DFT results

[HSE06] zinc-blende Si₀.₅Ge₀.₅, +2% uniaxial strain parallel to [001]: calculated band gap = 1.00 eV; vs measured: Si0.5Ge0.5 (alloy, amorphous): optical gap 1.45 eV (film, hydrogenated a-Si,Ge:H, about 50 at.% Ge, glow discharge, Tauc plot)
[PBEsol] copper manganese tin sulfide (Cu₂MnSnS₄) (Aem2), keeping the Cu₂HgSnS₄ lattice: density of states within about 0.4 eV of the Fermi level = 0.400 states/eV per atom, spin polarisation near the Fermi level = 13.54 %, largest spin moment on one atom = 3.819 μB; vs measured: unstrained Cu2MnSnS4 (I-42m): ordered moment 4.28 μB (single crystal, for Mn, 2 K, single-crystal neutron diffraction)
[PBEsol] Fe1 Sc1 Si1 (Pnma): volume = 14.2 Å³/atom
[DD-RSH-CAM] Na1 O2 Yb1 (R3̄m) (remark: 4f levels left out): calculated band gap = 7.49 eV; vs measured: band gap 4.5 eV (optical absorption)